First-principles data

CsCl-type TiZn was studied in DFT-LDA (remark: without LO-TO splitting), where its highest zone-center phonon frequency equals 239 cm⁻¹.
Within PET-OMat-S (machine-learned potential), cubic ZrIr4Ga (F-43m) (remark: without LO-TO splitting) is found to have a highest zone-center phonon frequency of 267 cm⁻¹.
InVC2 (P63mc) was studied in PET-OMat-S+D3(BJ) (machine-learned potential) (remark: without LO-TO splitting), where its highest zone-center phonon frequency equals 899 cm⁻¹.
Within DFT (PBEsol), tetragonal ZrTi2N3 (I4/mmm) (-1% biaxial strain in the (001) plane) (remark: without LO-TO splitting) is found to have a highest zone-center phonon frequency of 630 cm⁻¹.
cubic boron monoarsenide (F-43m) (on the lattice of BP) was studied in DFT (PBEsol) (remark: without LO-TO splitting), where its highest zone-center phonon frequency equals 819 cm⁻¹. In experiments on unstrained BAs (zinc blende, F-43m), the highest zone-centre phonon is 698 cm⁻¹ (single crystal, 294 K, Raman spectroscopy).
Within DFT-LDA, rhombohedral ordered AlTe0.5Se0.5 (R3m) (remark: without LO-TO splitting) is found to have a highest zone-center phonon frequency of 447 cm⁻¹.
Within rigid-ion Morse (force field), Li2GeO3 (Cmc21) (+1% biaxial strain in the (010) plane) (remark: without LO-TO splitting) is found to have a highest zone-center phonon frequency of 910 cm⁻¹.
cubic iridium monosilicide (Pm-3m) was studied in PW91 (remark: without LO-TO splitting), where its highest zone-center phonon frequency equals 164 cm⁻¹.
zircon-type hafnium(IV) silicate (+1.12% shear strain between [100] and [001]) was studied in DFT (PBE) (remark: without LO-TO splitting), where its highest zone-center phonon frequency equals 979 cm⁻¹. Experiment gives unstrained HfSiO4 (I41/amd) a highest zone-centre phonon of 1018 cm⁻¹ (Raman spectroscopy).
Within DFT-LDA, rhombohedral BePbAs2 (R3m) (remark: doubtful; without LO-TO splitting) is found to have a highest zone-center phonon frequency of 475 cm⁻¹.
Within PET-MAD-S 1.6 (machine-learned potential), zinc-blende mercury(II) selenide (remark: without LO-TO splitting) is found to have a highest zone-center phonon frequency of 111 cm⁻¹. When it is measured, the highest zone-centre phonon is 133 cm⁻¹ (90 K, Raman scattering).
Within MACE-MPA-0 (machine-learned potential), tetragonal FeCoPt2 (I-4m2) (remark: without LO-TO splitting) is found to have a highest zone-center phonon frequency of 181 cm⁻¹.
Within MACE-MPA-0 (machine-learned potential), monoclinic Ti4PtNi3Si4 (Pm) (remark: without LO-TO splitting) is found to have a highest zone-center phonon frequency of 378 cm⁻¹.
CuAu-ordered copper indium selenide (+1% biaxial strain in the (001) plane) was studied in PBEsol+D3 (remark: without LO-TO splitting), where its highest zone-center phonon frequency equals 223 cm⁻¹. Measurements on unstrained CuInSe2 (I-42d) find a highest zone-centre phonon of 212 cm⁻¹ (unpolarised far-infrared reflectivity).
TaTiSi2 (Cmmm) (+1.6% biaxial strain in the (010) plane, other dimensions held) was studied in PET-OMAD-S (machine-learned potential) (remark: without LO-TO splitting), where its highest zone-center phonon frequency equals 356 cm⁻¹.
Within DFT (PBEsol), tetragonal ordered Zr0.5Ti0.5O2 (I-4m2) (+1% uniaxial strain along [110]) (remark: without LO-TO splitting) is found to have a highest zone-center phonon frequency of 656 cm⁻¹. As measured, unstrained Zr0.5Ti0.5O2 (zirconium titanate, Zr/Ti disordered, Pbcn) has a highest zone-centre phonon of 790 cm⁻¹ (powder, Raman spectroscopy).
Within SevenNet-0+D3(BJ) (machine-learned potential), tetragonal Ba2PbHfO6 (P4/mmm) (remark: without LO-TO splitting) is found to have a highest zone-center phonon frequency of 685 cm⁻¹.
Within DFT (PBE), tetragonal La2FeCoSi2 (P-4m2) (remark: without LO-TO splitting) is found to have a highest zone-center phonon frequency of 367 cm⁻¹.
Within SevenNet-l3i5 (machine-learned potential), monoclinic Ca5Zn2O7 (C2/m) (remark: without LO-TO splitting) is found to have a highest zone-center phonon frequency of 472 cm⁻¹.
An ultrathin sheet of copper monoiodide was studied in DFT-LDA (remark: without LO-TO splitting), where its highest zone-center phonon frequency equals 196 cm⁻¹.
MnSe (P63/mmc) (+1% uniaxial strain along [0001], other dimensions held) was studied in r2SCAN meta-GGA (remark: without LO-TO splitting), where its highest zone-center phonon frequency equals 215 cm⁻¹.
Within CHGNet 0.3.0 (machine-learned potential), t-tellurium (+2% biaxial strain in the (0001) plane) (remark: doubtful: it relaxed to a cell whose proportions differ from the given one's by over 8%; without LO-TO splitting) is found to have a highest zone-center phonon frequency of 138 cm⁻¹. In experiments on unstrained Te (P3221), the highest zone-centre phonon is 142 cm⁻¹ (Raman).
orthorhombic ordered W0.5Mo0.5 (Cmmm) was studied in DFT (PBEsol) (remark: without LO-TO splitting), where its highest zone-center phonon frequency equals 252 cm⁻¹.
orthorhombic indium(II) sulfide was studied in DFT (PBEsol) (remark: without LO-TO splitting), where its highest zone-center phonon frequency equals 318 cm⁻¹. Experiment gives it a highest zone-centre phonon of 317.6 cm⁻¹ (single crystal, 300 K, Raman scattering).